{"compound": "FePt5Si", "space_group": "P4/mmm", "method": "r2SCAN", "volume [Å³ per atom]": 15.0}
{"compound": "SrCa2Br6", "space_group": "Pbcn, #60", "method": "r²SCAN+rVV10", "volume [Å³ per atom]": 32.3}
{"compound": "NaOH", "space_group": "I4/m, #87", "method": "PBE", "volume [Å³ per atom]": 14.7, "experiment": "NaOH (P21/m): volume 10.98 Å³/atom (diffraction)"}
{"compound": "Ca6Sn2As", "space_group": "P-62m, #189", "method": "r2SCAN", "volume [Å³ per atom]": 30.4}